DFT results

According to GGA-PBEsol, trigonal Si4Ge3Sn (P3m1, no. 156) has a lowest optical-branch frequency at the BZ center (negative for an imaginary mode) of 48.10 1/cm.
According to HSE06, orthorhombic CuAl5 (Pmmm, no. 47) (remark: doubtful: it includes the strain energy of another functional's geometry) has a formation energy of -0.03 eV/atom.
According to mBEEF, tetragonal HfCoGe2 (P4/nmm, no. 129) (ε_biax = +1.5% in the (110) plane) has a calculated energy band gap of 0.00 eV.
According to vdW-DF3-opt1, orthorhombic N (C2221, no. 20) (at p = 1 GPa) has an atomic volume of 16.8 Å³ per atom.
According to GGA-PBEsol, cubic RhPb2 (Fm-3m, no. 225) has a largest normal-mode wavenumber at the simulation cell's Brillouin-zone center of 138.6 1/cm.
According to r²SCAN+D3(BJ)-ATM, monoclinic Mg2Zn2STe3 (Cm, no. 8) has a conduction-band effective mass of 0.21 m₀.
According to MACE-MPA-0 (machine-learned potential), tetragonal Zr2CuAs4 (P-4m2, no. 115) has a bulk elastic modulus of 120 GPa.
At the r²SCAN+SOC level, monoclinic InAlS3 (Cc, no. 9) shows a calculated minimum direct energy gap of 2.310 eV.
According to r²SCAN+D3(BJ), Ga3TeSe2 (Cm) (+0.5% biaxial strain in the (001) plane) has a strain energy Es of 0.267 meV per atom and a ⟨σ∥⟩ (tension positive) of 0.318 GPa.
According to GGA-PBEsol, TaVSn (Imma) has a bulk resistivity at room temperature of 75.4 micro-ohm cm.
According to BEEF-vdW, zinc-blende GaN (F-43m) has an atomic volume of 11.9 Å³ per atom. In the lab, GaN (P63mc) shows a volume of 11.52 Å³/atom (diffraction).
According to HSE06, hexagonal Hf3VN4 (P-6m2, no. 187) (at the lattice parameters of Hf3NbN4) has a calculated energy band gap of 0.00 eV.
According to LDA (VWN), Heusler MnPd2In has a calculated energy band gap of 0.00 eV.
According to r²SCAN, PdNi5 (Cmmm) has a net magnetization of 0.69 Bohr magnetons per atom.
At the r²SCAN level, orthorhombic YAlO3 (Imma, no. 74) (-1% uniaxial deformation along [100]) shows a static k value of 20.7. Experimentally, unstrained YAlO3 (Pnma) has a static permittivity of 16 (300 K, at 10 GHz).
At the GGA-PBEsol level, orthorhombic Al2NP (Pmc21, no. 26) (at p = 4 GPa) (remark: without LO-TO splitting) shows a highest Γ-point phonon frequency of 693 1/cm.